monoclinic Cr10W in #12 by r2SCAN meta-GGA (remark: doubtful: the reference from which the result counts may be unsound) → formation energy from the elements 0.27 eV per atom
perovskite ScYO3, under uniaxial strain of -3% in the [001] direction by TASK → median energy of optical transitions 10.03 eV
akimotoite (MgSiO3) in R-3, -4.5% uniaxial strain along [1-100] by r2SCAN meta-GGA → cell volume per atom 8.5 Å^3/atom [observed: unstrained MgSiO3 (R-3): volume 8.75 Å³/atom (diffraction)]
tetragonal AlNi2Hf2As in #122 by PBEsol+DMFT → largest local d moment surviving at long times in the paramagnet 0.027 μB, max. instantaneous d moment 1.013 μB
trigonal ZnCd2S2Se in #156, under an applied pressure of 4.5 GPa by r2SCAN meta-GGA → cell volume per atom 23.0 Å^3/atom
monoclinic SnHgAg2Se2Te2 in #5 by mBJ (remark: doubtful: the gap is so narrow that the bands may be inverted) → average electron effective mass 0.06 mₑ
trigonal AlCuF6 in #147 by SevenNet-l3i5 (machine-learned potential) → Voigt–Reuss–Hill shear modulus 41.10 GPa, E_VRH 88.73 GPa, highest phonon frequency at q = 0 for the cell used in the calculation 651.9 cm-1, energy relative to the R-3 ordering -40.88 meV atom⁻¹, isotropic Poisson ratio (VRH) 0.080, isotropic aggregate VP 5.021 km/s
HfNb4Se7Te3 in P3m1 by rev-vdW-DF2 → formation energy from the elements -0.80 eV per atom
monoclinic Cu2Pt2IrCo in #12 by PBEsol+SOC → density of electronic states g(E) within roughly 0.2 eV on either side of the Fermi level 1.074 states/eV per atom, maximum atom-resolved spin moment 1.806 μB, largest magnitude of the atomic orbital moment μL 0.047 μB
cubic OsTa3 in #223 by r2SCAN meta-GGA → lattice parameter along the a axis 5.143 Å, density 17.89 g/cm^3, average nearest-neighbor distance 2.648 Å, shortest bond length from Ta to its first coordination sphere 2.572 Å, maximum first-shell bond length around tantalum 3.150 Å
monoclinic GeSi5 in #13, +3% (001) biaxial strain, out-of-plane dimension fixed by Tersoff (force field) → E_strained − E_unstrained 22.84 meV atom⁻¹, half-trace of the in-plane stress tensor (compression negative) 5.598 GPa
tetragonal In4CdPd in #123 by LDA+SOC → density of electronic states g(E) within roughly 0.2 eV on either side of the Fermi level 0.359 states/eV per atom
trigonal NiV6P in #143 by HSE06 hybrid DFT → computed band gap 0.00 eV
tetragonal AlAg6Mg in #123 by HSE06 hybrid DFT (remark: doubtful: it includes the strain energy of another functional's geometry) → formation energy from the elements -0.08 eV per atom
rhombohedral YMg2SbO6 in #146 by SevenNet-l3i5 (machine-learned potential) → B0 137 GPa
tetragonal NbHf4N4 in #87 by revTPSS → density of electronic states g(E) within roughly 0.2 eV on either side of the Fermi level 0.327 states/eV per atom
VMn2Si in P4/mmm, +3% biaxial strain in the (001) plane, other dimensions held by vdW-DF2 → density of electronic states g(E) within roughly 0.2 eV on either side of the Fermi level 0.757 states/eV per atom, Fermi-surface average of vF 2.184 10⁵ m/s, spin polarization around the Fermi energy -81.04 %, maximum atom-resolved spin moment 0.675 μB, MAE (positive for easy axis) -0.012 meV atom⁻¹, magnetocrystalline anisotropy energy density (positive for an easy axis) -0.157 MJ/m³
YVNi4 in F-43m by rMS-RPBEl (remark: not the ground state) → magnetic moment 0.41 μB per atom
ScPdNS in P4/mmm, on the lattice of ScNiNS by r2SCAN meta-GGA → computed band gap 0.00 eV
cubic NbKO3 by DFT (PBEsol) → average electron effective mass 0.38 mₑ
rhombohedral Cd5Pb2SeTe6 in #160 by DFT (PBEsol) → density 7.696 g/cm^3, average nearest-neighbor distance 3.014 Å, lattice parameter along the a axis 4.292 Å, c lattice constant 73.89 Å, average distance from the Cd site to its 6 nearest neighbors 3.000 Å
cubic AgNiNb6 in #200 by DFT (PBEsol) → density of electronic states g(E) within roughly 0.2 eV on either side of the Fermi level 1.253 states/eV per atom, Voigt–Reuss–Hill shear modulus 76.51 GPa, E_VRH 202.2 GPa, elastic modulus C11 349.3 GPa, elastic modulus C12 108.6 GPa, elastic modulus C44 56.03 GPa
orthorhombic TiHf2SiO8 in #35 by mBJ → computed min. direct gap 3.213 eV
orthorhombic Ag3Pt3La2 in #38, +3.6% (001) biaxial strain, out-of-plane dimension fixed by DFT (PBEsol) → computed band gap 0.00 eV